First-principles data

r2SCAN gives Rh2ZrIn [#225] a ΔHf of -0.8 eV/atom.
PBE gives TaFeB [#189] (spin-restricted) a ΔHf of -0.6 eV/atom.
r2SCAN gives SnGe5As4 [C2/m] a ΔHf of 0.0 eV/atom.
r2SCAN+U gives CoMnF4 [#6] a ΔHf of -2.6 eV/atom.
r2SCAN gives NbFe3Al6 [#25] a ΔHf of -0.2 eV/atom.
r2SCAN predicts that ZrRu2Be [#225] has a ΔHf of -0.3 eV/atom.
r2SCAN+U predicts that Li3Cr4F12 [#148] has a ΔHf of -2.9 eV/atom.
PBE gives CuMnO2 [C2/m] a ΔHf of -1.2 eV/atom.
r2SCAN gives trinickel aluminide (Ni3Al) [#225] a ΔHf of -0.4 eV/atom. In the lab, Ni3Al (Cu3Au type, Pm-3m) shows a formation enthalpy of -37.6 kcal/mol, or -0.408 eV/atom.
PBE predicts that Ca3Ni7Cu2 [#166] has a ΔHf of -0.2 eV/atom.
PBE predicts that KSmPdO3 [C2/m] has a ΔHf of -1.9 eV/atom.
r2SCAN+rVV10 gives Y2TcO4 [#64] a ΔHf of -3.0 eV/atom.
PBE gives YMg3 [#221] a ΔHf of -0.1 eV/atom.
r2SCAN+rVV10 gives NaBiO2 [C2/c] a ΔHf of -1.5 eV/atom.
r2SCAN+rVV10 gives BiTe2Br4 [#2] a ΔHf of -0.5 eV/atom.
r2SCAN+U+rVV10 predicts that Cs3Mo2Cl9 [#164] has a ΔHf of -1.8 eV/atom.
PBE gives Lu3O3(BO3) [#11] a ΔHf of -3.2 eV/atom.
r2SCAN+D4 gives Zr5Ir5Bi3Sb2 [#44] a ΔHf of -0.9 eV/atom.
r2SCAN gives Y2Pd4P3 [I-4m2] a ΔHf of -1.1 eV/atom.
r2SCAN+U gives CrTiNbO6 [#102] a ΔHf of -2.9 eV/atom.
r2SCAN predicts that GdTa2B6 [#194] has a ΔHf of -0.7 eV/atom.
r2SCAN+rVV10 predicts that K3ReO4 [#121] has a ΔHf of -1.9 eV/atom.
r2SCAN+D4 gives SiOCl2 [#12] a ΔHf of -1.9 eV/atom.
r2SCAN predicts that Hg6Ge3S11 [#1] has a ΔHf of -0.2 eV/atom.
r2SCAN gives Sr3Os2Tc2O12 [#6] a ΔHf of -2.0 eV/atom.
r2SCAN+rVV10 gives bismuth tellurium chloride (BiTeCl) [#186] a ΔHf of -0.7 eV/atom. As measured, it has a formation enthalpy of -165 kJ/mol (give or take 0.023, at 298 K, from vapour pressures).
r2SCAN+rVV10 gives Rb2KCdCl5 [#25] a ΔHf of -2.0 eV/atom.
r2SCAN+rVV10 gives barium ditelluride (BaTe2) [#140] a ΔHf of -1.4 eV/atom.
r2SCAN+U gives MnTcBr6 [#162] a ΔHf of -0.8 eV/atom.
r2SCAN gives Cs4Au2O [#12] a ΔHf of -0.7 eV/atom.
r2SCAN predicts that SrIn4 [#12] has a ΔHf of -0.4 eV/atom.
HSE06 gives ordered Hg0.5Cd0.5F2 [#141] a ΔHf of -1.9 eV/atom.